DFT results

hybrid DFT (HSE06) run on TiNb5Ni9 in Cm finished: electronic DOS in a window of about ±0.4 eV centered on the Fermi energy = 0.627 states/eV per atom
r²SCAN+rVV10 run on Fe3GeTe2 in P63/mmc finished: magnetic moment = 1.17 μB per atom; vs measured: saturation moment per atom 0.7391 μB (2 K, vibrating-sample magnetometry)